tetragonal ordered Hf₀.₅Zr₀.₅O₂ (P-4m2, no. 115) ((001) in-plane biaxial strain of +1.2%) was studied in r²SCAN, where its strain energy equals 5.441 meV/atom and its half-trace of the in-plane stress tensor (compression negative) equals 6.997 GPa.

Within r²SCAN, orthorhombic Al₃Ta₂ (Cmcm, no. 63) (pressurized to 20 GPa) is found to have a lattice constant a of 2.743 Å, a unit-cell parameter b of 24.93 Å, a lattice parameter c of 4.285 Å, a calculated density of 10.04 g cm⁻³, an average distance from each atom to its closest neighbor of 2.558 Å and a minimum distance from Ta to its nearest neighbors of 2.651 Å.

Within HSE, tetragonal AsCuLi₂S₄ (I-42m, no. 121) is found to have a calculated smallest direct gap of 2.284 eV and a directionally averaged hole effective mass (harmonic mean) of 1.167 m0.

FeCo4Ni8 (C2/m) was studied in GGA-PBEsol, where its net magnetic moment μ equals 1.1 μB per atom.

SrSnSb2O8 (C2/m) was studied in HSE, where its me* equals 0.39 m0.

Within PET-OMat-S+D3(BJ) (machine-learned potential), monoclinic Al₃Se₂Te (C2/m, no. 12) is found to have a bulk elastic modulus of 22 GPa.

orthorhombic AgCu₆Ni₂Sn₃ (Imm2, no. 44) (pressurized to 10 GPa) was studied in GGA-PBEsol, where its volume equals 13 Å^3/atom.

monoclinic H₇NSSi₂ (Cc, no. 9) ((001) in-plane biaxial strain of -0.75%) was studied in r²SCAN+rVV10 (remark: doubtful: the cells may differ in a second way, such as a distortion that only some of them made, so their differences needn't come from the stated change), where its lattice parameter c equals 8.287 Å, its calculated density equals 1.400 g cm⁻³ and its strain perpendicular to the (001) plane equals 0.797 %.

CeWO4 (C2/c) was studied in HSE (remark: doubtful: it includes the strain energy of another functional's geometry), where its formation energy from the elements equals -2.8 eV/atom.

Within r²SCAN, monoclinic GeSSnTe (P2/m, no. 10) is found to have a calculated density of 5.673 g cm⁻³, an average distance from each atom to its closest neighbor of 2.876 Å, a lattice constant a of 7.192 Å, a unit-cell parameter b of 4.183 Å, a lattice parameter c of 7.254 Å and an interaxial angle β in the conventional cell of 109.7 deg.

Within LDA, tetragonal NpSbSe (P4/nmm, no. 129) is found to have a net magnetic moment μ of 1.2 μB per atom.

tetragonal FeGa₃ (iron trigallide) (P4₂/mnm, no. 136) (uniaxial strain ε = +0.75% along [100]) was studied in HSE, where its calculated E_gap equals 0.9 eV.

Within r²SCAN+rVV10, ε-titanium monoxide ((0001) in-plane biaxial strain of +0.75%) is found to have a near-Fermi-level density of states (DOS, window half-width ≈ 0.2 eV) of 0.114 states/eV per atom.

Within GGA-PBEsol, EuPd5 (P6/mmm) is found to have a net magnetic moment μ of 1.1 μB per atom.

Within PET-OMat-S (machine-learned potential), In2Al5As4Bi3 (R3m) is found to have a C44 of 19.20 GPa, a ν (Hill average) of 0.304, a vL (polycrystal) of 3.726 km/s, a vt (polycrystal) of 1.976 km/s and a θD from elastic constants of 213.6 K.

Within TASK, monoclinic PbS₃ (P2₁/m, no. 11) (pressurized to 1.5 GPa) is found to have a calculated E_gap of 0.4 eV.

Within r²SCAN, tetragonal CdSc₂Zr (P4/mmm, no. 123) ((001) in-plane biaxial strain of +1.5%) is found to have a lattice constant a of 3.347 Å, a lattice parameter c of 8.268 Å, a calculated density of 5.261 g cm⁻³, an average distance from each atom to its closest neighbor of 3.116 Å, a minimum distance from Zr to its nearest neighbors of 3.196 Å and a maximum first-shell bond length around zirconium of 3.347 Å.

Within LDA, 2H-VS2 (P63/mmc) (+3.6% shear strain between [1-100] and [0001]) is found to have a near-Fermi-level density of states (DOS, window half-width ≈ 0.2 eV) of 1.028 states/eV per atom and a largest atomic spin magnetic moment of 0.024 Bohr magnetons.

Within PET-OMat-S (machine-learned potential), PtPdNi5 (Imm2) is found to have a lowest optical-branch frequency at the BZ center (negative for an imaginary mode) of 76.08 1/cm.

Within r²SCAN, monoclinic HgMn₄S₄Te (Cm, no. 8) (lattice fixed to that of Cd₄HgS₄Te) is found to have an average distance from each atom to its closest neighbor of 2.569 Å and a ⟨dNN⟩ (Mn site, 4-fold coordination) of 2.581 Å.

Within r²SCAN-L, monoclinic Pd₅Pt (C2/m, no. 12) is found to have a volume of 15 Å^3/atom.

Within r²SCAN+SOC, tetragonal C₄Hf₃Mo (I4/mmm, no. 139) is found to have a volume of 12 Å^3/atom.

Within GGA-PBEsol, orthorhombic O₈Ti₃V (Immm, no. 71) is found to have a formation energy from the elements of -2.9 eV/atom.

orthorhombic Ce₂CuMg₄Pt (Amm2, no. 38) (strained +2.25% in shear between [100] and [010]) was studied in mBEEF, where its near-Fermi-level density of states (DOS, window half-width ≈ 0.2 eV) equals 0.746 states/eV per atom, its spin polarization near EF equals 36.84 % and its largest atomic spin magnetic moment equals 1.039 Bohr magnetons.

Within GGA-PBEsol, tetragonal AlMn₂Zn (P4/mmm, no. 123) (remark: without LO-TO splitting) is found to have a highest Γ-point phonon frequency of 333 1/cm.

Within LDA, monoclinic AlCr₂InSe₆ (Cm, no. 8) (ferromagnetically ordered) is found to have a net magnetic moment μ of 0.6 μB per atom.

Within GGA-PBEsol, rhombohedral Mg₅PbSSe₅ (R3, no. 146) is found to have a volume of 27 Å^3/atom.

Al5P4Sb (R3m) was studied in r²SCAN+D3(BJ) (remark: doubtful: it includes the strain energy of another functional's geometry), where its formation energy from the elements equals -0.6 eV/atom.

Within PBEsol+SOC, tetragonal B₂CNi₂U (I4/mmm, no. 139) (uniaxial strain ε = +0.75% along [110]) is found to have a net magnetic moment μ of 0.0 μB per atom.

In the lab, unstrained AgAlS2 (I-42d) shows a band gap of 3.13 eV (single crystal, room-temperature gap). Within HSE, chalcopyrite silver aluminium sulfide (I-42d, no. 122) ((100) in-plane biaxial strain of +1%) is found to have a calculated E_gap of 3.1 eV.

2H-barium nickelate (P6₃/mmc, no. 194) was studied in LDA (remark: doubtful), where its directionally averaged hole effective mass (harmonic mean) equals 2.180 m0.

Experiment gives unstrained Br5CsSn2 (I4/mcm) an optical gap of 3.3 eV (powder, diffuse reflectance). tetragonal Br₅CsSn₂ (I4/mcm, no. 140) (uniaxial strain ε = -1.5% along [110]) was studied in HSE, where its calculated smallest direct gap equals 3.353 eV.